Task: estimate the PET-OMAD-S (machine-learned potential) result for GaScB$_{2}$N$_{4}$ (I-4m2, No. 119) (remark: doubtful: it relaxed to a cell whose proportions differ from the given one's by over 8%; without LO-TO splitting).
Answer: highest zone-center phonon frequency 1570 cm⁻¹

Q: What does LDA give for AuPF$_{6}$ (Fm-3m, No. 225) (remark: without LO-TO splitting)?
A: The highest zone-center phonon frequency is 798 cm⁻¹.

Task: estimate the HSE12s result for Ti$_{5}$Ir$_{3}$ (Im-3m, No. 229) (remark: without LO-TO splitting).
Answer: highest zone-center phonon frequency 319 cm⁻¹

Task: estimate the PBEsol result for Ga$_{4}$P$_{3}$Bi (I-42m, No. 121) (remark: without LO-TO splitting).
Answer: highest zone-center phonon frequency 356 cm⁻¹

Task: estimate the SevenNet-0 (machine-learned potential) result for Ba$_{3}$Sb$_{2}$P$_{4}$ (C2/c, No. 15) (remark: doubtful: it relaxed to a cell whose proportions differ from the given one's by over 8%; without LO-TO splitting).
Answer: highest zone-center phonon frequency 274 cm⁻¹

Q: What does MACE-MPA-0 (machine-learned potential) give for ErHf2Ga4 (I4/mmm) (remark: without LO-TO splitting)?
A: The highest zone-center phonon frequency is 197 cm⁻¹.

Q: What does PBEsol give for rhombohedral barium titanate (remark: without LO-TO splitting)?
A: The highest zone-center phonon frequency is 518 cm⁻¹.
Measurements on BaTiO3 (R3m) find a highest zone-centre phonon of 522 cm⁻¹ (single crystal, Raman scattering).

Task: estimate the MACE-MPA-0 (machine-learned potential) result for RhNiAgTi$_{3}$ (Amm2, No. 38) (remark: without LO-TO splitting).
Answer: highest zone-center phonon frequency 248 cm⁻¹

Q: What does SevenNet-0 (machine-learned potential) give for ScPtAu$_{2}$ (P4/mmm, No. 123) (remark: without LO-TO splitting)?
A: The highest zone-center phonon frequency is 172 cm⁻¹.

Task: estimate the MACE-MPA-0 (machine-learned potential) result for Lu2TiNbO7 (Cm) (remark: without LO-TO splitting).
Answer: highest zone-center phonon frequency 648 cm⁻¹

Q: What does r2SCAN give for ZrAg$_{2}$Ga (Fm-3m, No. 225) (remark: without LO-TO splitting)?
A: The highest zone-center phonon frequency is 171 cm⁻¹.

Task: estimate the SevenNet-l3i5 (machine-learned potential) result for ScAgCd$_{2}$ (Fm-3m, No. 225) (remark: without LO-TO splitting).
Answer: highest zone-center phonon frequency 159 cm⁻¹

Q: What does PET-OMat-S (machine-learned potential) give for Zr$_{3}$Pt$_{2}$Si$_{4}$ (C2/m, No. 12) (remark: without LO-TO splitting)?
A: The highest zone-center phonon frequency is 452 cm⁻¹.

Task: estimate the MACE-MPA-0+D3(BJ) (machine-learned potential) result for Ta$_{4}$Ir$_{5}$Sb$_{5}$ (I-4, No. 82) (remark: without LO-TO splitting).
Answer: highest zone-center phonon frequency 185 cm⁻¹

Q: What does PBEsol give for Sn$_{3}$CuPd$_{2}$ (R-3c, No. 167) (remark: without LO-TO splitting)?
A: The highest zone-center phonon frequency is 229 cm⁻¹.

Task: estimate the PET-OMat-S (machine-learned potential) result for Co$_{3}$Rh$_{5}$ (P4/mmm, No. 123) (remark: without LO-TO splitting).
Answer: highest zone-center phonon frequency 245 cm⁻¹

Task: estimate the PET-OMat-S (machine-learned potential) result for PbGe$_{2}$Te$_{3}$ (P2$_{1}$/m, No. 11) (remark: without LO-TO splitting).
Answer: highest zone-center phonon frequency 158 cm⁻¹

Q: What does PBEsol give for K$_{2}$TaNbO$_{6}$ (Cm, No. 8) (remark: without LO-TO splitting)?
A: The highest zone-center phonon frequency is 824 cm⁻¹.

Q: What does PBEsol give for La$_{4}$Ni$_{6}$Au$_{2}$SiGe$_{7}$ (I-42m, No. 121) (remark: without LO-TO splitting)?
A: The highest zone-center phonon frequency is 305 cm⁻¹.

Task: estimate the PET-MAD-S 1.6 (machine-learned potential) result for Pt$_{3}$Ag$_{5}$ (R-3m, No. 166) (remark: without LO-TO splitting).
Answer: highest zone-center phonon frequency 193 cm⁻¹

Q: What does PBEsol give for Mo$_{2}$IrCo (P4/mmm, No. 123) (remark: without LO-TO splitting)?
A: The highest zone-center phonon frequency is 235 cm⁻¹.

Task: estimate the PBEsol result for Sn$_{4}$C$_{2}$TeSe (P-6m2, No. 187) (remark: without LO-TO splitting).
Answer: highest zone-center phonon frequency 235 cm⁻¹

Q: What does PBEsol give for InGa$_{3}$Al$_{3}$Sb$_{7}$ (R3m, No. 160) (remark: without LO-TO splitting)?
A: The highest zone-center phonon frequency is 322 cm⁻¹.

Task: estimate the PET-OMat-S (machine-learned potential) result for Ir$_{2}$Pt$_{5}$Ge$_{3}$Si$_{5}$ (R3m, No. 160) (remark: without LO-TO splitting).
Answer: highest zone-center phonon frequency 348 cm⁻¹